With DFT-PBEsol, we obtain for monoclinic tungstic oxide (#14) (-2% axial strain in the [010] direction) an average volume per atom of 13 Å^3/atom. In the lab, unstrained WO3 (P21/c) shows a volume of 13.24 Å³/atom (diffraction).

Calculations on SnSi3C2Ge2 (Pmm2) (+2.4% biaxial strain in the (001) plane, other dimensions held) with DFT (LDA) yield a density of electronic states g(E) within roughly 0.2 eV on either side of the Fermi level of 0.264 states/eV per atom.